Simulation summary

NiFe (space group R-3m, rhombohedral); rSCAN; net spin moment: 1.76 μB per atom [measured: Fe0.5Ni0.5 (alloy, Fm-3m): saturation moment per atom 1.65 μB (magnetisation)]
In2AlPSb2 (space group P3m1, trigonal); PBE; lowest optical-branch frequency at the BZ center (negative for an imaginary mode): 37.56 cm-1
HfTaC2 (space group P4/mmm); PET-OMAD-S (machine-learned potential); polycrystalline shear modulus in the Voigt-Reuss-Hill approximation: 168.0 GPa; VRH-averaged elastic modulus E: 416.8 GPa; elastic modulus C11: 476.6 GPa; elastic modulus C12: 224.4 GPa; elastic modulus C13: 95.38 GPa; elastic modulus C33: 624.6 GPa [measured: HfTaC2 (alloy, Fm-3m): Young's modulus 523.8 GPa]
TaNbAsP (space group Imm2, orthorhombic); PBEsol; mean atomic volume: 16.3 Å^3/atom
Sn3TeSSe4 (space group Cm, monoclinic), with the lattice vectors of Pt3TeSSe4; r2SCAN; mean density of states in a window of roughly ±0.2 eV centred on EF: 0.245 states/eV per atom
Sb2Se2Te, sheet, +1.5% biaxial strain in its plane; r2SCAN; calculated Eg: 0.89 eV
TiWTa2 (space group C2/c, monoclinic); SCAN; mean density of states in a window of roughly ±0.4 eV centred on EF: 1.207 states/eV per atom
ScN (space group P63mc, hexagonal), with the lattice vectors of GaN; GW (G0W0@PBE); calculated Eg: 3.89 eV [measured: unstrained ScN (Fm-3m): band gap 0.9 eV]